[DFT (r2SCAN)] Pb4Sn2S2Te3Se [C2]: mean atomic volume = 30.8 Å3/atom
[hybrid DFT (HSE06)] orthorhombic Ca-Y-Lu-Rh compound Ca₃Y₂LuRh₆ [Cmmm]: mean atomic volume = 19.7 Å3/atom
[WC] tetragonal calcium palladium copper phosphide (CaPdCuP₂) [I4̄m2]: mean atomic volume = 15.9 Å3/atom
[DFT (PBEsol)] orthorhombic Hf-Zr-Co-Ni compound HfZrCoNi [Amm2]: mean atomic volume = 15.7 Å3/atom
[HSE06+D3(BJ)] trigonal Ga₆In₂Se₇S [P3m1], (0001) plane strained biaxially by +0.5%: mean atomic volume = 24.5 Å3/atom
[DFT (PBEsol)] hexagonal calcium gold aluminum germanide (Ca₃AuAl₃Ge₂) [P6̄2m]: mean atomic volume = 20.2 Å3/atom
[DFT (r2SCAN)] cubic Au-Bi-In compound AuBiIn [F4̄3m]: mean atomic volume = 26.7 Å3/atom
[DFT (r2SCAN)] wurtzite HgTe: mean atomic volume = 35.6 Å3/atom; vs observed: HgTe (F-43m): volume 33.85 Å³/atom (diffraction)
[rigid-ion Morse (force field)] trigonal barium strontium zirconium oxide (Ba₂SrZr₃O₉) [P3m1] (remark: doubtful): mean atomic volume = 14.6 Å3/atom
[MACE-MPA-0 (machine-learned potential)] ZnCdGa4O8 [C2/m]: mean atomic volume = 11.3 Å3/atom
[PET-MAD-S 1.6 (machine-learned potential)] orthorhombic Ag-Cu compound Ag₅Cu [Pmmm]: mean atomic volume = 16.5 Å3/atom
[DFT (PBEsol)] orthorhombic Bi₂TeO₆ [Ccce]: mean atomic volume = 14.3 Å3/atom
[DFT (r2SCAN)] Au5Sn [R32], +0.75% uniaxial strain along [0001]: mean atomic volume = 18.4 Å3/atom; vs observed: unstrained Au5Sn (R32): volume 17.88 Å³/atom (diffraction)
[HISS] rhombohedral Ga₅InBAs₇ [R3m], uniaxial strain ε = +1.5% along [0001]: mean atomic volume = 22.1 Å3/atom
[SevenNet-l3i5 (machine-learned potential)] tetragonal V-Rh compound V₄Rh [I4/m]: mean atomic volume = 13.6 Å3/atom
[MS-PBEl] rhombohedral AlCdSbS [R3m]: mean atomic volume = 27.9 Å3/atom